Simulation summary

Q: What does PBE+D3(BJ)-ATM give for the (10-10) surface of PtTe2 (space group P-3m1) (14.0 Å film)?
A: The work function φ is 4.82 eV.
Experimentally, PtTe2 (1T, P-3m1) has a work function of 4.65 eV (single crystal, (001) face, ultraviolet photoelectron spectroscopy).

Task: estimate the GGA-PBE result for a Sc_{Lu} center in C15 LuFe2 (space group Fd-3m, #227) (12.5% Sc).
Answer: D(E) averaged from about 0.4 eV below to about 0.4 eV above EF 0.927 states/eV per atom, spin polarisation in the vicinity of the Fermi level -8.03 %, total spin moment ms of the cell 24.19 μB and largest atomic spin magnetic moment 1.798 μB